Computed values

[r2SCAN+rVV10] DyOI (P4/nmm): cell volume per atom = 23.4 Å^3/atom
[r2SCAN] BaSr2Al (P4mm, tetragonal): cell volume per atom = 45.7 Å^3/atom
[r2SCAN+rVV10] digallium tritelluride (C2/m, monoclinic): cell volume per atom = 31.5 Å^3/atom
[r2SCAN] RaGeN2 (Cmce, orthorhombic): cell volume per atom = 17.5 Å^3/atom
[r2SCAN] Mg3CoAl3Ge2 (P-62m, hexagonal): cell volume per atom = 16.7 Å^3/atom
[r2SCAN+rVV10] K4AgU3S8 (R-3m, rhombohedral): cell volume per atom = 25.9 Å^3/atom
[r2SCAN+rVV10] Tl2MnGaSe4 (I-4, tetragonal): cell volume per atom = 26.6 Å^3/atom
[r2SCAN] Fe3Ir (R-3m): cell volume per atom = 12.8 Å^3/atom
[r2SCAN] SrSeF (Immm, orthorhombic): cell volume per atom = 22.2 Å^3/atom
[r2SCAN] Ba7In13 (P-3m1): cell volume per atom = 32.4 Å^3/atom
[r2SCAN+rVV10] C4H12Cl4S2Sn (P2_1/c, monoclinic): cell volume per atom = 13.1 Å^3/atom; vs expt.: volume 13.74 Å³/atom (173 K, diffraction)
[r2SCAN] Y3Zn9Ge2 (Immm, orthorhombic): cell volume per atom = 17.8 Å^3/atom
[r2SCAN] Sr5RhAg (P2_1/m, monoclinic): cell volume per atom = 39.5 Å^3/atom
[r2SCAN] Rb3Tm(BO3)2 (P-3m1, trigonal): cell volume per atom = 15.7 Å^3/atom
[r2SCAN] LaMgGa2Al2 (P-3m1, trigonal): cell volume per atom = 20.7 Å^3/atom
[r2SCAN] ScFeB4 (Pbam): cell volume per atom = 8.6 Å^3/atom